r2SCAN predicts that Nd2Nb3Si4 (space group P2_1/c) has an average vacancy-set energy of 2.66 eV.
optB86b-vdW predicts that Pt17SiO36 (space group P-3m1) has a ΔE_f of -0.68 eV atom⁻¹.
r²SCAN+U gives BiNb8Mo7O32 (space group Fmmm) a largest site-resolved magnetic moment of 1.73 μ_B, a magnetic polarization J of 0.06 T and a min(E_non-FM) − E_FM of -67 meV per magnetic atom.
r²SCAN+rVV10 gives CsHgBr2Cl (space group P4/mmm) a net spin moment of 0.00 Bohr magnetons per atom.
In the lab, CoGa2O4 (spinel, Fd-3m) shows a band gap of 3.55 eV. r2SCAN gives CoGa2O4 (space group P4122) a theoretical band-gap energy of 0.98 eV.
r2SCAN predicts that Ti30Ta6C30O (space group P2/m) (no spin) has a ΔE_f of -1.00 eV atom⁻¹.
r2SCAN predicts that RbAg4In8 (space group I4/mmm) has a shear modulus of 19 GPa and an E-modulus of 50 GPa.
r²SCAN+rVV10 predicts that Sn5Se7 (space group C2/m) (element: Sn) has a range of ¹¹⁹Sn Mössbauer isomer shifts across sites of 1.84 mm/s and a peak separation of the ¹¹⁹Sn quadrupole doublet of 0.88 mm/s.
RPBE predicts that the (0001) surface of Pd6S (space group P-31c) has a surface energy σ of 0.81 J/m2.
the study of a defect (r²SCAN, against HSE06's band edges) predicts that the Mg interstitial (Mg_{i}) in Bi12GeO20 (space group I23) has a defect formation energy at mid-gap under the most favorable growth conditions of 1.98 eV and an interstitial E_f at E_F = E_g/2 (elemental chemical potential) of -1.81 eV.
r²SCAN+rVV10 gives Na2MgCl4 (space group Pbam) a position of the hole polaron level relative to the valence band edge of 2.78 eV and a STH binding energy of 0.90 eV.
r²SCAN+rVV10 predicts that RuGa15Bi8P8(201) (space group C2) has a surface energy σ of 0.72 J/m2.
r²SCAN+rVV10 predicts that Bi2AsTe(01-15) (space group R-3m) (remark: perhaps lowered by a distortion) has a surface energy σ of 0.38 J/m2.
r²SCAN+rVV10 predicts that ZnInAsSe (space group Pmn21) has a ΔE_f of -0.56 eV atom⁻¹.
r²SCAN+rVV10 gives In31TcTe16S32(01-1) (space group P1) (remark: may be polar) a surface energy σ of 0.54 J/m2.
In the lab, Na2AgSb (Cmcm) shows a volume of 26.50 Å³/atom (diffraction). r²SCAN+rVV10 gives Na2AgSb (space group Cmcm) a cell volume per atom of 25.7 Å^3/atom.